Calculated properties

Formula & Space group & System & Theory & Remark & Result & expt. \\
\hline
MgTaNbO$_{6}$ & P4$_{2}$nm & - & HSE06@PBE & - & computed band gap 4.45 eV & - \\
Mn$_{4}$Co$_{4}$CN & P4/mmm & - & BLYP & - & computed band gap 0.00 eV & - \\
Li$_{2}$SiO$_{3}$ & Cmc2$_{1}$ & (001) in-plane biaxial strain of -1.2% & DFT-PBEsol & - & mean electron effective mass 0.55 m_e & - \\
GeSSe & P3m1 & - & PET-MAD-S 1.6+D3(BJ) (machine-learned potential) & - & shear modulus (Hill average) 19.50 GPa; Young's modulus (Hill average) 50.19 GPa; elastic constant C11 128.9 GPa; elastic constant C12 55.03 GPa; elastic constant C13 12.65 GPa; elastic constant C33 32.26 GPa & - \\
CaBi2SnO6 & R-3 & +0.75% biaxial strain in the (0001) plane & DFT-HSE06 & - & computed smallest direct gap 4.064 eV & - \\
NaY2FeO6 & R-3 & +3% uniaxial strain along [0001] & DFT-PBEsol & - & hole mass (harmonic mean over directions) 3.774 m_e; largest spin moment on one atom 2.390 μB; energy relative to the unstrained cell 3.926 meV/atom; uniaxial stress, positive in tension 3.957 GPa & - \\
InBiPBr & - & sheet, +2% biaxial strain in its plane & DFT-PBEsol & without LO-TO splitting & highest zone-center phonon frequency 246 cm-1 & - \\
rock-salt GaAs & Fm-3m & - & DFT-PBEsol & without LO-TO splitting & highest zone-center phonon frequency 128 cm-1 & GaAs (F-43m): highest zone-centre phonon = 268.2 cm⁻¹ (far-infrared ellipsometry) \\
ScGaAlN3 & Imm2 & - & DFT-PBEsol & - & mean electron effective mass 0.48 m_e & - \\
ZrTa$_{3}$Nb$_{4}$N$_{8}$ & P3m1 & (0001) in-plane biaxial strain of +1.5% & WC & - & density of states within about 0.4 eV of the Fermi level 0.257 states/eV per atom & - \\
RhPd & P4/mmm & - & AM05 & - & volume 13.9 Å³/atom & - \\
ordered In$_{0.5}$Al$_{0.5}$P & P3m1 & +1% (0001) biaxial strain, out-of-plane dimension fixed & HSE06@PBE & - & computed smallest direct gap 1.945 eV & In0.5Al0.5P (zincblende random alloy, F-43m): smallest direct gap = 2.6 eV (film, low-temperature optical absorption) \\
rhombohedral MoS$_{2}$ & - & P = 2 GPa & GFN1-xTB (tight binding) & doubtful: it relaxed to a cell whose proportions differ from the given one's by over 8%; without LO-TO splitting & highest zone-center phonon frequency 410 cm-1 & MoS2 (P63/mmc) at ambient pressure: highest zone-centre phonon = 470 cm⁻¹ (300 K, infrared reflectivity) \\
Ca$_{2}$ScVO$_{6}$ & I4/m & - & DFT (LDA) & - & mean electron effective mass 0.90 m_e & - \\
InGa$_{4}$AlAs$_{6}$ & P3m1 & - & PET-OMat-S (machine-learned potential) & - & elastic constant C44 28.93 GPa & - \\
ordered AlAs$_{0.5}$P$_{0.5}$ & P3m1 & - & PET-OMat-S (machine-learned potential) & without LO-TO splitting & highest zone-center phonon frequency 404 cm-1 & - \\
Pt$_{3}$Ni$_{3}$Ge$_{2}$Si & Pm & - & DFT-PBEsol & - & density of states within about 0.2 eV of the Fermi level 0.259 states/eV per atom & - \\
Sr2ZrTiO6 & P4/mcc & +3% biaxial strain in the (001) plane & DFT-PBEsol & - & computed smallest direct gap 2.441 eV & - \\
RuCoPtCu & P4mm & - & SevenNet-0 (machine-learned potential) & - & lowest optical phonon at the zone centre (negative if imaginary) 74.64 cm⁻¹ & - \\
KLaZr$_{2}$O$_{6}$ & Amm2 & - & DFT (LDA) & doubtful: it includes the strain energy of another functional's geometry & formation energy -3.59 eV/atom & - \\
Ag$_{3}$In$_{3}$GaSb & Pm & - & DFT-r2SCAN & - & computed band gap 0.00 eV & - \\
L12 TiPt$_{3}$ & - & - & r2SCAN+rVV10 & - & formation energy -0.92 eV/atom & - \\
GeAs2STe3 & Imm2 & - & DFT-PBE & - & volume 27.8 Å³/atom & - \\
rutile TiO2 & P42/mnm & -1.5% biaxial strain in the (001) plane & DFT-PBEsol & - & lattice constant a 4.529 Å; lattice constant c 2.978 Å; density 4.342 g/cm³; mean distance to the nearest neighbour 1.947 Å; shortest distance from O to its first shell of neighbours 1.947 Å; longest distance from O to its first shell of neighbours 1.948 Å & unstrained TiO2 (rutile, P42/mnm): density = 4260 kg/m³ (298 K); unstrained TiO2 (tP6, P42/mnm): a = 4.59 Å \\